AlGa2Sb3 in No. 44, (1 0 0) surface, 4.3 Å thick film by PET-MAD-S 1.6 (machine-learned potential) → surface energy σ 0.51 J m-2
CoPt in Pmma, (001) surface, 13.7 Å film by PBEsol → E_vac − EF 5.38 eV
InSb in No. 59, (0 1 0) surface, 11.7 Å thick film by MACE-MPA-0 (machine-learned potential) → surface energy σ 0.24 J m-2
SrBaF4 in No. 166, Sr-site Ca, 1 of 4 replaced by PBEsol → calculated maximum gap around the Fermi energy 6.277 eV, calculated E_LUMO − E_HOMO 6.277 eV
Al2Ga3AsSb4 in No. 8, (0 1 0) surface, 6.4 Å thick film by PBEsol → average nearest-neighbor distance ⟨dNN⟩ 2.575 angstrom, slab thickness d between the centres of the outermost atoms 4.933 angstrom, minimum distance between any two atoms 2.439 angstrom
Ti2LiO4 in No. 141 by PBEsol → a-axis length 5.910 angstrom, lattice constant c 8.358 angstrom
body-centered cubic Ta by PBEsol → atomic volume 17.7 Å³ per atom; vs experimental value: volume = 18.01 Å³/atom (diffraction)
MgSb2O6 in No. 12 by PET-OMAD-S (machine-learned potential) → K0 98 GPa
VHfO4 in No. 65, (0 1 0) surface, 13.2 Å thick film by r²SCAN+D3(BJ) (remark: doubtful: it includes the strain energy of another functional's geometry) → surface energy σ 1.05 J m-2
cubic CdSe in No. 216, (1 1 0) surface, 6.5 Å thick film by HSE06@PBE → calculated Eg 2.29 eV; vs experimental value: bulk CdSe (zincblende, F-43m): band gap = 1.7 eV (300 K)
Mo2SSe3 in No. 156, Mo-site Nb (next to 6 Se), 12.5% Nb doping by HSE06 (remark: doubtful) → total spin moment per cell 0.500 μB, largest local magnetic moment (spin contribution) 0.127 μB
Hf2P2S in No. 164 by PBEsol → atomic volume 17.6 Å³ per atom
orthorhombic NbKO3, neutral O-site vacancy (5-fold site), relative to the pure elements, supercell of 30 atoms by PBEsol → E_f 5.49 eV
Al4TaTi in No. 74, neutral Ti-site vacancy, relative to the pure elements, supercell of 24 atoms by MACE-MPA-0 (machine-learned potential) → E_f 1.93 eV
Ni3CoSi8 in No. 47, Ni-site Fe (site 1 of 2), 1 of 6 replaced by PBE → a-axis length 3.797 angstrom, cell length b 5.406 angstrom, lattice constant c 7.636 angstrom, mean dopant–neighbour distance over the 8 closest atoms 2.314 angstrom, relative change in volume per atom -0.852 %
BaSr2MgGe2O8 in P-3m1 by LDA → calculated maximum gap around the Fermi energy 3.553 eV, calculated E_LUMO − E_HOMO 3.553 eV
wurtzite InN in P63mc, (11-20) surface, 9.0 Å film by HSEsol → ionization potential 6.02 eV
TaW in Cmme, (010) surface, 4.6 Å film by r²SCAN → average nearest-neighbor distance ⟨dNN⟩ 2.661 angstrom, slab thickness d between the centres of the outermost atoms 2.304 angstrom, minimum distance between any two atoms 2.571 angstrom
AlSc4N5 in No. 12 by HSEsol → calculated Eg 1.13 eV
Sn7Si in No. 156, neutral Si-site vacancy, periodic cell with 32 atoms by r²SCAN → mean outward relaxation of the nearest neighbours around the defect -0.420 angstrom, maximum host-atom displacement Δr_max 1.555 angstrom
Ta2O5 in No. 65, (1 1 0) surface, 11.0 Å thick film by PBE0@PBE → ionization potential 8.08 eV
Al2Ga3Sb5 in No. 8, neutral Sb-site vacancy (site 3 of 5), relative to the pure elements, supercell of 30 atoms by vdW-DF-cx (remark: doubtful: it includes the strain energy of another functional's geometry) → E_f 2.87 eV
NbS2 in No. 194, neutral interstitial N atom, niobium-rich, 24 atoms/cell by rev-vdW-DF2 (remark: doubtful: it includes the strain energy of another functional's geometry) → E_f 1.55 eV
Nb6AlGa in Pm-3 by PBEsol → atomic volume 16.9 Å³ per atom
InGaSSe in R3m, Pb substituting for In, 1 in 7 by PBE+D3(BJ) → a-axis length 3.843 angstrom, lattice constant c 24.04 angstrom, mean dopant–neighbour distance over the 4 closest atoms 2.738 angstrom, relative change in volume per atom 1.509 %
InAu2Sc, film with its surfaces parallel to the (110) planes, about 7 Å thick, with silver in place of the outermost gold by AM05 → E_vac − EF 3.94 eV
BiW3Hf3Sb in No. 146 by PBEsol → calculated Eg 0.00 eV
TiCdCu2S4 in No. 121 by r²SCAN → hole effective mass (harmonic mean over directions) 1.068 mₑ
trigonal Te in No. 152, (0001) surface, 9.9 Å thick film by PBE → average nearest-neighbor distance ⟨dNN⟩ 2.817 angstrom, slab thickness d between the centres of the outermost atoms 7.161 angstrom, minimum distance between any two atoms 2.731 angstrom
WCTe in No. 36, two-dimensional structure, number of layers: 3 by PBEsol → electronic density of states near the Fermi level (within about 0.2 eV) 0.530 states/eV per atom
AlInO3 in No. 9 by PBEsol → K0 89 GPa
Ga2Ge2O7 in No. 15, (0 0 1) surface, 13.9 Å thick film by HSE06@PBE → calculated Eg 4.44 eV